Simulation summary

When yttrium silver sulfide (YAgS2) (space group R-3m) is calculated with r²SCAN+rVV10, the formation energy per atom is -1.49 eV atom⁻¹.

We ran r²SCAN+rVV10 shifted to the HSE06 gap on C20H30Br2Th (space group Fmm2) and found that its long-wavelength refractive index is 1.73, its high-frequency dielectric constant ε∞ is 3.01, its optical constant n at 589 nm is 1.77, its optical birefringence (λ → ∞) is 0.071, its birefringence at 589 nm is 0.082 and its V-number is 27.

When Ba2MnTaO6 (space group I4/mmm) is calculated with HSE06, the calculated direct gap Eg^dir is 2.90 eV and the bandgap calculated with spin–orbit coupling (SOC) is 2.55 eV.

We ran r²SCAN+U on Fe7O2F14 (space group P-1) and found that its total magnetic moment per atom is 0.52 μB per atom.

When lithium barium samarium sulfide (LiBaSmS3) (space group Pnma) is calculated with HSE06 (remark: 4f levels left out), the calculated direct gap Eg^dir is 2.72 eV.

When Sr2AgAu (space group P21/m) is calculated with r²SCAN, the Sr 4d PDOS at EF (states/eV/Sr atom) is 0.72, the Ag 4d PDOS at EF (states/eV/Ag atom) is 0.027 and the Au 5d PDOS at EF (states/eV/Au atom) is 0.046.

When La6PdAg2 (space group Amm2) is calculated with r²SCAN, the formation energy per atom is -0.28 eV atom⁻¹.

We ran r²SCAN+U on Na3Fe2SbO6 (space group C2/m) and found that its shear modulus of elasticity is 38.5 GPa, its elastic modulus (E) is 103 GPa, its negative ratio of transverse to axial strain is 0.34, its theoretical density is 4.84 g/cm3, its K is 105 GPa and its universal anisotropy index A^U is 6.0.

When LiZn2V3O8 (space group C2/c) is calculated with r²SCAN+U, the abs(CQ) for Zn is 4.72 MHz and the Zn NQR frequency ν_NQR (highest line) is 1.31 MHz.

We ran HSE06 on Na5P3O10 (space group C2/c) and found that its calculated bandgap is 6.57 eV.

When potassium gold uranium selenide (K2AuU2Se6) (space group C2/m) is calculated with r²SCAN+rVV10, the electron effective mass along [010] is 1.1 m₀ and the conduction-band effective mass along a is 4.2 m₀.

We ran r²SCAN+U on NiSn(SO4)2 (space group C2/m) and found that its occupation n_3d per Ni atom is 8.2, its barycentre of the filled part of the Ni 3d band referenced to the valence band edge Ev is -2.71 eV, its occupation n_5s per Sn atom is 1.9, its barycentre of the filled part of the Sn 5s band referenced to the valence band edge Ev is -3.29 eV, its occupation n_5p per Sn atom is 0.8 and its barycentre of the filled part of the Sn 5p band referenced to the valence band edge Ev is -4.81 eV.

We ran r²SCAN on Sc3Ir2Zn (space group P4/mmm) and found that its DOS at EF is 0.28 per eV per atom.

We ran r²SCAN+rVV10 on Rb2CaCdAs2 (space group P-4m2) and found that its effective mass of holes in the a–b plane is 0.80 m₀ and its hole effective mass along the c axis is 6.0 m₀.

When strontium aluminum germanide (Sr14Al8Ge3) (space group R-3) is calculated with r²SCAN, the mean atomic volume is 33.2 A^3/atom. Experimentally, it has a volume of 33.15 Å³/atom (diffraction).

When Ba3Si4P6 (space group P21/m) is calculated with r²SCAN, the elastic modulus c11 is 125 GPa, the elastic modulus c12 is 19.7 GPa, the elastic modulus c13 is 42.9 GPa, the elastic modulus c22 is 83.2 GPa, the elastic modulus c23 is 31.9 GPa and the elastic modulus c33 is 113 GPa.

When intermetallic WPt2 (space group Immm) is calculated with r²SCAN, the product of resistivity and electron mean free path along the least favourable axis is 19.3 ×10⁻¹⁶ Ω m².

When lanthanum yttrium palladium silicide (LaYPd4Si4) (space group P4/mmm) is calculated with r²SCAN, the occupation n_4d per Pd atom is 9.3, the palladium 4d band centre (filled states only, Fermi level at zero) is -3.81 eV, the occupation n_3p per Si atom is 2.9 and the silicon 3p band centre (filled states only, Fermi level at zero) is -3.47 eV.

When intermetallic La3CoSn7 (space group Amm2) is calculated with r²SCAN, the EFG Vzz (Co) is 1.60 ×10²¹ V/m², the EFG asymmetry (Co) is 0.68, the abs(CQ) for Co is 16.2 MHz and the Co NQR frequency ν_NQR (highest line) is 3.31 MHz.

When ordered K0.5Li0.5PbBr3 (space group R3) is calculated with r²SCAN+rVV10, the mean atomic volume is 33.3 A^3/atom.

When C12H14N2NiO4 (space group C2/c) is calculated with r²SCAN+rVV10, the elastic modulus c46 is 4.4 GPa.

We ran r²SCAN+U on Rb2UTaO6 (space group Fm-3m) and found that its EFG Vzz (Rb) is 0.00 ×10²¹ V/m², its EFG Vzz (U) is 0.00 ×10²¹ V/m², its EFG Vzz (Ta) is 0.00 ×10²¹ V/m², its EFG Vzz (O) is 2.29 ×10²¹ V/m², its EFG asymmetry (O) is 0.00 and its abs(CQ) for O is 1.42 MHz.

We ran r²SCAN on intermetallic YScAg2Sn2 (space group P3m1) and found that its product of resistivity and electron mean free path along the least favourable axis is 126 ×10⁻¹⁶ Ω m².

We ran r²SCAN+U on calcium niobium tungsten oxide (CaNbWO6) (space group Pc) and found that its abs(CQ) for Nb is 63.4 MHz, its Nb NQR frequency ν_NQR (highest line) is 10.5 MHz, its EFG Vzz (W) is -11.5 ×10²¹ V/m² and its EFG asymmetry (W) is 0.33.